DFT results

formula & space group & system & theory & remark & result & measured \\
\hline
TaSe2 & R-3m & sheet, 3 layers & vdW-DF2 & - & cleaving energy 0.29 J/m^2 & - \\
MgCuP(10-10) surface & P6_3mc & 10.2 Å thin film & GGA-PBEsol & doubtful: the cells may differ in a second way, such as a distortion that only some of them made, so their differences needn't come from the stated change & calculated VBM–CBM gap 0.00 eV & - \\
CrGeO4(110) surface & I4_1md & 6.6 Å thin film & HSE & - & magnetic moment 0.33 μB per atom & - \\
PtFe & Pmma & - & r²SCAN & - & magnetic moment 1.77 μB per atom & PtFe (P4/mmm): saturation moment per atom 1.7 μB (magnetization) \\
Mg2Ga3AlO8 & C2/m & neutral vacant O site (next to 1 Al, 2 Ga and 1 Mg), periodic cell with 28 atoms & r²SCAN+rVV10 & - & calculated largest energy gap near the Fermi level 2.342 eV; calculated E_gap (HOMO-LUMO) 2.342 eV & - \\
magnesium orthovanadate & Cmce & - & N12 & - & formation energy from the elements -2.53 eV per atom & - \\
Hf4Fe2PdPtSb4 & I-4 & - & r²SCAN & - & bulk modulus K 148 GPa & - \\
VRhNi2 & P4/mmm & - & r²SCAN & - & lattice parameter a 3.569 angstrom; c 3.701 angstrom; ρ 9.556 g/cm^3; mean distance to the closest neighbouring atom 2.523 angstrom; mean separation ⟨d⟩ between vanadium and its 12 closest neighbors 2.555 angstrom & - \\
La4CSe3 & P2/c & neutral vacant Se site (site 3 of 3), 32-atom cell, μi = μi(pure element) & r²SCAN+D3(BJ)-ATM & doubtful: it includes the strain energy of another functional's geometry & defect formation enthalpy ΔHf 5.14 eV & - \\
Mg3Y3PdAuCu & P3 & neutral Y interstitial, 27-atom cell, μi = μi(pure element) & PET-OMat-S (machine-learned potential) & doubtful: a label or description may not fit the structure that was computed & defect formation enthalpy ΔHf 2.78 eV & - \\
Sc5RuPd4 & P4/mmm & neutral vacant Pd site (site 2 of 2), 40-atom cell, μi = μi(pure element) & PET-MAD-S 1.6 (machine-learned potential) & - & defect formation enthalpy ΔHf 2.48 eV & - \\
Hf5Si3 & P6_3/mcm & Sn substitutional on Si, on 1 of 18 sublattice sites & DFT-LDA & - & electronic DOS in a window of about ±0.4 eV centered on the Fermi energy 0.508 states/eV per atom & - \\